DFT results

Compound & Space group & System & measured & Theory & Remark & Result \\
\hline
zinc-blende ScN & F-43m & - & ScN (rock-salt, Fm-3m): smallest direct gap = 2.1 eV & DFT (LDA) & - & computed E_g (direct) 2.297 eV \\
Ba3CoFO4 & I4/mcm, tetragonal & - & - & DFT (r2SCAN) & - & total magnetic moment per atom 0.00 Bohr magnetons per atom \\
BaO6SrTi2 & P4/mmm, tetragonal & -1% biaxial strain in the (110) plane & - & rigid-ion Morse (force field) & - & volume 12.3 Å3/atom \\
Hf3ZrO8 & P-4m2 & +1.2% biaxial strain in the (001) plane & - & MS2 & doubtful & hole effective mass (harmonic mean over directions) 1.450 mₑ \\
WTiSi2 & Pmc21 & -1.5% uniaxial strain along [010] & - & PET-OMat-S (machine-learned potential) & - & volume 14.4 Å3/atom \\
ordered MoSe0.5Te1.5 & P3m1, trigonal & -1% uniaxial strain along [0001] & - & GW (G0W0 from PBE) & - & computed band-gap energy 0.86 eV \\
alpha-GeSe & Pnma, orthorhombic & -0.8% biaxial strain in the (100) plane & unstrained GeSe (Pnma): band gap = 1.08 eV (powder, optical reflectance) & DFT (LDA) & doubtful: the gap is so narrow that the bands may be crossed or inverted & computed band-gap energy 0.05 eV \\
GeS2Se2Sn & P-3m1, trigonal & - & - & DFT (PBE) & doubtful: it includes the strain energy of another functional's geometry & formation energy -0.20 eV per atom \\
ordered W0.625Mo0.375 & P2, monoclinic & at 16 GPa & - & DFT (PBE) & - & near-Fermi-level density of states (DOS, window half-width ≈ 0.2 eV) 0.498 states/eV per atom \\
AlSnTe2 & P4/mmm & on the lattice of InSnTe2 & - & DFT (PBEsol) & without LO-TO splitting & ω_max(Γ) 82 cm-1 \\
O9Pb3Ti2Zr & Cm, monoclinic & - & - & DFT (PBEsol) & - & formation energy -2.43 eV per atom \\
PtSn3P2 & P1 & - & - & DFT (PBEsol) & - & near-Fermi-level density of states (DOS, window half-width ≈ 0.4 eV) 0.180 states/eV per atom \\
ordered W0.5Mo0.5 & Pmm2, orthorhombic & - & - & DFT (PBEsol) & - & maximum distance from W to its first-shell neighbors 2.725 Å \\
B8CuMn & C2/m, monoclinic & at 6 GPa & - & DFT (PBEsol) & - & near-Fermi-level density of states (DOS, window half-width ≈ 0.2 eV) 0.292 states/eV per atom; spin polarization near the Fermi level 3.20 %; maximum local spin moment 0.511 Bohr magnetons \\
IrNi2PdSi4 & Pm, monoclinic & - & - & SevenNet-0 (machine-learned potential) & doubtful: it relaxed to a cell whose proportions differ from the given one's by over 8% & formation energy -0.57 eV per atom \\
delta-NW & P-6m2, hexagonal & - & - & optB88-vdW & - & near-Fermi-level density of states (DOS, window half-width ≈ 0.2 eV) 0.533 states/eV per atom; mean magnitude of the group velocity on the Fermi surface 6.862 10⁵ m/s \\